- W<sub>2</sub>CrTe<sub>4</sub>Se<sub>2</sub> (P3m1, no. 156), ↑↓↑↓ spin stacking of (0001) planes: DFT-HSE06 calculated bandgap 0.0 eV
- chalcopyrite CuInS2 (I-42d): DFT (LDA) (remark: doubtful: it includes the strain energy of another functional's geometry) formation energy -0.6 eV atom⁻¹; vs lab value: formation enthalpy -222 kJ/mol (give or take 0.034, from 902 to 1,110 K, by Knudsen-cell mass spectrometry)